Computed values

Formula & Symmetry & System & expt. & Method & Remark & Result \\
\hline
monoclinic AuCsSiS3 & No. 12 & (110)-oriented surface & - & the study of adsorption in HSE06+D4 (starting from r2SCAN+rVV10's structures) & - & HSE06-D4 adsorption energy of CO -0.18 eV \\
Nb2PdIn & I4/mmm & - & - & DFT-r2SCAN & - & formation energy from the elements -0.23 eV per atom \\
YAsTe & Pnma & - & - & DFT-r2SCAN & - & modulus of rigidity (G) 45 GPa; Young's modulus E 112 GPa \\
TbRu4P12 & Im-3 & (110) surface & - & DFT-r2SCAN & - & surface energy γ 1.57 J m⁻² \\
rhombohedral In7Te10 & No. 155 & - & - & the study of doping limits (r2SCAN+rVV10, against HSE06's band edges) & - & n-type dopability limit below the conduction-band minimum (CBM) 0.24 eV \\
NbGe32Si31 & P-43m & - & - & DFT-r2SCAN & - & ρ 3.97 g/cm³; signed distance to the hull of all other phases (positive above) 82 meV atom⁻¹; cohesive energy of the solid 4.24 eV per atom \\
monoclinic CoAg2O5 & No. 15 & (10-1)-oriented surface & - & DFT-r2SCAN & - & vacuum work function 6.43 eV \\
tetragonal Sn3Cd8HfGe4P16 & No. 82 & - & - & r2SCANh & - & computed energy gap 1.79 eV \\
orthorhombic SnAg2Te2Se & No. 36 & (100)-oriented surface & - & band alignment (HSE06, as a correction to r2SCAN+rVV10) & - & minimum band offset relative to silicon (HSE06) -0.42 eV; energy barrier for hole transfer from silicon at the most stable face with the HSE06 hybrid functional -0.18 eV; HSE06 conduction band offset at the most stable surface relative to Si -0.42 eV \\
rhombohedral Zn16AuHo2 & No. 160 & - & - & DFT-r2SCAN & 4f moments left out & net magnetic moment μ 0.00 μ_B/atom \\
NaCu3Sb2 & P-3m1 & (0001) surface & - & DFT-r2SCAN & - & vacuum work function 2.04 eV \\
orthorhombic Sn2Au & No. 61 & - & formation enthalpy = -10.14 kcal/mol (298.15 K) & r2SCAN+rVV10 & - & formation energy from the elements -0.11 eV per atom \\
rhombohedral Bi3SmO6 & No. 148 & - & - & DFT-r2SCAN & - & formation energy from the elements -1.81 eV per atom \\
orthorhombic Al6Ru5Ni & No. 71 & (123)-oriented surface, spin polarization neglected & - & DFT-r2SCAN & - & surface energy γ 2.42 J m⁻² \\
α-SnSe & No. 62 & - & SnSe (Fm-3m): volume = 27.27 Å³/atom (diffraction) & optB86b-vdW & - & average volume per atom 27.0 Å3/atom \\
monoclinic CdHg2Te3 & No. 9 & - & - & r2SCANh & - & formation energy from the elements -0.36 eV per atom \\
tetragonal VScSi & No. 129 & - & - & DFT-r2SCAN & - & formation energy from the elements -0.69 eV per atom \\
orthorhombic Al2Ba5Sb6 & No. 55 & - & - & r2SCAN+rVV10 & - & average volume per atom 36.8 Å3/atom \\
rhombohedral BiSb3Te6 & No. 166 & - & BiSb3Te6 (alloy, R-3m): shear modulus = 20 GPa (ultrasonic pulse-echo); Bi0.5Sb1.5Te3 (alloy, R-3m): Young's modulus = 51 GPa (polycrystal, melt spun, plasma activated sintered, pulse-echo) & r2SCAN+D4 & - & modulus of rigidity (G) 18 GPa; Young's modulus E 45 GPa \\
tetragonal In8NiLi2 & No. 123 & H interstitial defect (H_i) & - & DFT-r2SCAN & - & single-atom hydrogen binding energy in the host -0.59 eV; V(host + one H atom) − V(host) 5.7 Å^3; total magnetic moment of the cell with one extra H atom relative to the pristine cell 0.00 μB \\
orthorhombic K2HoMoO8P & No. 73 & - & - & DFT-r2SCAN & - & K_0 60 GPa \\
triclinic Ni9LiO10 & No. 2 & - & - & DFT-r2SCAN & - & ρ 6.51 g/cm³; signed distance to the hull of all other phases (positive above) 11 meV atom⁻¹; cohesive energy of the solid 4.83 eV per atom; DOS at E_F 0.30 per eV per atom \\
monoclinic CuZr2Si2 & No. 12 & (311)-oriented surface & - & DFT-r2SCAN & - & vacuum work function 3.89 eV \\
orthorhombic Fe3P2O11H3 & No. 60 & - & - & r2SCAN+U & - & largest atom-resolved magnetic moment 4.01 μB; J_s 0.00 T; FM stabilisation energy against the most favourable competing order -54 meV per magnetic atom \\